Computed values

Compound; Symmetry; Case; experiment; Method; Remark; Result
GeIn2S2Te2; Imm2, no. 44; -; -; MACE-MPA-0 (machine-learned potential); -; formation energy per atom -0.20 eV/atom
HfPtSi2; Pmmm, no. 47; on the lattice of TiPtSi2; -; DFT (PBEsol); -; calculated band gap 0.00 eV
Al4As5Ga3P2; Cm, no. 8; -; -; HSE06@PBE; -; calculated lowest direct bandgap 2.369 eV
NaSi; C2/c, no. 15; +1.6% biaxial strain in the (001) plane; -; HSE06@PBE; -; calculated lowest direct bandgap 1.781 eV
BrIKRb; P4/mmm, no. 123; +3.6% biaxial strain in the (001) plane, other dimensions held; -; DFT (PBE); without LO-TO splitting; highest phonon wavenumber at q = 0 (without LO–TO splitting) 92 1/cm
rock-salt BaO; Fm-3m, no. 225; -; shear modulus = 35.4 GPa, C11 = 126.1 GPa (experimental value quoted from Madelung's handbook), C12 = 48.1 GPa (single crystal, 293 K, ultrasonic), C44 = 33.68 GPa (rock salt, 298 K), Poisson's ratio = 0.297 (rock salt, 298 K, adiabatic, Hill average of single-crystal constants, ultrasonic pulse); PET-OMat-S+D3(BJ) (machine-learned potential); -; "Hill shear modulus 38.69 GPa; polycrystalline Young's modulus (Hill) 99.84 GPa; elastic stiffness constant C11 140.3 GPa; elastic stiffness constant C12 48.89 GPa; elastic stiffness constant C44 34.60 GPa; Hill-averaged Poisson ratio 0.290"
SeTeZn2; P-4m2, no. 115; +1% biaxial strain in the (100) plane; unstrained ZnSe0.5Te0.5 (alloy, F-43m): band gap = 2.12 eV; WC; -; calculated band gap 0.62 eV
CNTiW; P-3m1, no. 164; -1.5% biaxial strain in the (0001) plane; -; DFT (PBEsol); -; average volume per atom 9.9 Å³ per atom
A15 IrTi3; Pm-3n, no. 223; -3% biaxial strain in the (111) plane, other dimensions held; -; MACE-MPA-0 (machine-learned potential); -; "E_strain 40.82 meV/atom; average in-plane stress (tensile positive) -15.93 GPa"
AlCNbTi; P-6m2, no. 187; -; -; optB88-vdW; -; density of states within about 0.2 eV of the Fermi energy 0.349 states/eV per atom
Ir2Pd3; Immm, no. 71; -; -; MACE-MPA-0 (machine-learned potential); -; average volume per atom 14.8 Å³ per atom
Co5RuTaTi; Pmm2, no. 25; -; -; r2SCAN meta-GGA; -; average volume per atom 11.9 Å³ per atom
Al2GaInO6; R3, no. 146; +0.8% uniaxial strain along [11-20]; -; DFT (PBEsol); doubtful; hole effective mass (harmonic mean over directions) 1.681 m0
NbTe4; P4/mcc; -; -; DFT (PBEsol); -; K0 39 GPa
Si2N2O; Cmc21; +1% biaxial strain in the (001) plane; unstrained Si2N2O (Cmc21): volume = 11.76 Å³/atom (diffraction); MACE-MPA-0 (machine-learned potential); -; average volume per atom 12.4 Å³ per atom
GeSi; I-4m2, no. 119; -2.4% biaxial strain in the (001) plane; -; DFT (PBEsol); -; "E_strain 12.35 meV/atom; average in-plane stress (tensile positive) -3.928 GPa"
CMoNNb; P3m1, no. 156; -1.2% biaxial strain in the (0001) plane; -; PET-MAD-S 1.6 (machine-learned potential); -; average volume per atom 10.7 Å³ per atom
Si6Ta2W; C222, no. 21; -; -; DFT (PBEsol); -; average volume per atom 14.0 Å³ per atom
Ca2CrO8V2; C2/m, no. 12; -; -; r2SCAN meta-GGA; -; total magnetic moment per atom 0.31 μB per atom
Hf3O8Si; P-4m2, no. 115; -; -; DFT (PBEsol); -; "lowest optical-branch frequency at the BZ center (negative for an imaginary mode) -241.2 1/cm; average high-frequency dielectric constant 5.183; direction-averaged n(0) 2.276"
hexagonal Li3Sb; P63/mmc; -; -; PET-OMAD-S (machine-learned potential); -; "Hill shear modulus 23.10 GPa; polycrystalline Young's modulus (Hill) 54.62 GPa; elastic stiffness constant C11 73.64 GPa; elastic stiffness constant C12 15.41 GPa; elastic stiffness constant C13 1.56 GPa; elastic stiffness constant C33 74.22 GPa"
BCo4Lu; P6/mmm, no. 191; -; a = 4.95 Å (CeCo4B type, 298 K); DFT (PBEsol); -; "density ρ 10.09 g/cm³; avg. NN distance rNN 2.212 Å; unit cell dimension a 4.870 Å; cell length c 6.754 Å; mean first-shell distance at the Lu site 2.941 Å"
NaNbO2S; P4/mmm, no. 123; at 5 GPa; -; SCAN; -; calculated lowest direct bandgap 1.276 eV
LiIn3As2Se2; P-4m2; -; -; PET-OMAD-S (machine-learned potential); -; K0 40 GPa
BaHf2O6Sr; P4/mmm, no. 123; +3% biaxial strain in the (001) plane; -; r2SCAN meta-GGA; doubtful; E_strain 28.59 meV/atom
h-BN; P63/mmc, no. 194; -; "Young's modulus = 84 GPa (hexagonal, ceramic, hot-pressed, parallel direction), C11 = 811 GPa (hexagonal layered, inelastic x-ray scattering), C12 = 169 GPa (single crystal, 300 K); BN (zincblende, F-43m): shear modulus = 410 GPa (ceramic, resonance ultrasound spectroscopy with micromechanics correction)"; DFT-LDA; -; "Hill shear modulus 95.13 GPa; polycrystalline Young's modulus (Hill) 232.2 GPa; elastic stiffness constant C11 904.1 GPa; elastic stiffness constant C12 206.9 GPa; elastic stiffness constant C13 -2.39 GPa"
Al3Hf2Sc2; P6/mmm, no. 191; -; -; PET-MAD-S 1.6 (machine-learned potential); -; formation energy per atom -0.37 eV/atom
AsCoMn; P4/nmm, no. 129; -; -; DFT (PBE); -; total magnetic moment per atom 1.05 μB per atom
Bi2Ge3Te6; R3m, no. 160; +0.5% biaxial strain in the (0001) plane; unstrained Bi2Ge3Te6 (R-3m): band gap = 0.24 eV (0 K, intrinsic conductivity against temperature); rev-vdW-DF2; -; calculated band gap 0.00 eV
BaHf2O6Pb; P4/mmm, no. 123; -2.4% biaxial strain in the (001) plane; -; DFT (PBE); doubtful; hole effective mass (harmonic mean over directions) 0.537 m0
BaMnSb2; I4/mmm; -; a = 4.53, c = 24.34 Å (diffraction); DFT (PBE); not the ground state; "unit cell dimension a 4.484 Å; cell length c 24.62 Å; density ρ 5.847 g/cm³; avg. NN distance rNN 3.069 Å; min. Mn–1NN distance 2.754 Å; maximum first-shell bond length around manganese 2.754 Å"
O2PdSr; P4/mmm, no. 123; -; -; DFT (PBEsol); doubtful; density of states within about 0.4 eV of the Fermi energy 0.445 states/eV per atom